| crystal | space group | system | functional | remark | result | expt. |
|---|---|---|---|---|---|---|
| hexagonal ordered Hg₀.₅Zn₀.₅S₀.₅Se₀.₅ | P6₃mc, no. 186 | - | BEEF-vdW | - | formation energy -0.4 eV/atom | - |
| tetragonal Hf₅MoIr₄ | P4/mmm, no. 123 | - | MS0 | - | volume 17 Å³/atom | - |
| trigonal Co₂Al₂Pb | P-3m1, no. 164 | - | LDA (VWN) | - | density of states within about 0.2 eV of the Fermi level 0.707 states/eV per atom | - |
| trigonal KV₂Br₆ | P-31m, no. 162 | ferromagnetic (0001) planes stacked antiferromagnetically | DFT-r2SCAN | - | magnetic moment 0.0 μB/atom | - |
| orthorhombic Al₃B₂As₅ | Imm2, no. 44 | - | PET-OMAD-S (machine-learned potential) | - | lowest optical phonon at the zone centre (negative if imaginary) 70.88 cm⁻¹ | - |
| monoclinic BaYLiTe₃ | P2₁/m, no. 11 | - | DFT-HSE06 | - | computed smallest direct gap 1.597 eV | - |
| tetragonal Mn₂AlZn | P4/mmm, no. 123 | - | DFT (LDA) | - | magnetic moment 1.1 μB/atom | - |
| LuCuO3 | Pm-3m | - | LDA (VWN) | - | density of states within about 0.2 eV of the Fermi level 0.201 states/eV per atom | - |
| BiVCl6 | R-3 | -2% uniaxial strain along [0001] | DFT (LDA) | - | volume 22 Å³/atom | - |
| rhombohedral KClF₆ | R-3m, no. 166 | - | DFT-HSE06 | - | formation energy -1.1 eV/atom | - |
| ZrGeO4 | P4/nbm | -1% biaxial strain in the (001) plane | DFT-HSE06 | - | electron effective mass 1.05 m_e | - |
| hexagonal LiICl₂ | P6₃/mmc, no. 194 | - | SOGGA11 | - | lowest optical phonon at the zone centre (negative if imaginary) -493.4 cm⁻¹ | - |
| Ga5AlN2As4 | Cm | - | DFT (LDA) | doubtful: it includes the strain energy of another functional's geometry | formation energy -0.3 eV/atom | - |
| monoclinic CsBi₄Te₆ | C2/m, no. 12 | - | AM05 | - | computed smallest direct gap 0.426 eV | band gap = 0.1 eV (powder, 295 K, infrared diffuse reflectance) |
| GaAl7P2As6 | Pm | - | DFT-PBEsol | - | volume 22 Å³/atom | - |
| monoclinic HgN₄H₈Cl₂ | C2/m, no. 12 | - | DFT-r2SCAN | - | median energy of the optical transitions 9.766 eV | - |
| CuGaS2 | Ima2 | - | DFT-HSE06 | - | computed band gap 0.7 eV | CuGaS2 (chalcopyrite, I-42d): band gap = 2.5 eV (298 K) |
| monoclinic CsInSe₂ | C2/c, no. 15 | - | DFT-r2SCAN | doubtful: two programs disagree under PBEsol | electron effective mass 0.30 m_e | - |
| monoclinic CrV₃P₄ | Pm, no. 6 | biaxial ε∥ = +2%, (001) plane | vdW-DF-cx | - | density of states within about 0.2 eV of the Fermi level 0.557 states/eV per atom | - |
| monoclinic ordered Ga₀.₅Al₀.₅N | Cm, no. 8 | ε_biax = -2.4% in the (001) plane, all other strains zero | DFT (LDA) | - | hole mass (harmonic mean over directions) 0.626 m_e | - |
| rhombohedral La₆MoO₁₂ | R-3, no. 148 | - | DFT-HSE06 | - | volume 16 Å³/atom | - |
| rhombohedral HfWTi₃C₅ | R3m, no. 160 | - | vdW-DF2 | - | computed band gap 0.0 eV | - |
| triclinic C₆H₄F₈N₂O₆ | P-1, no. 2 | biaxial ε∥ = -0.8%, (100) plane | rVV10 | - | computed smallest direct gap 4.322 eV | - |
| trigonal Ti₃IrPt₂Si₃ | P3m1, no. 156 | - | MACE-MPA-0 (machine-learned potential) | without LO-TO splitting | highest zone-center phonon 288 cm-1 | - |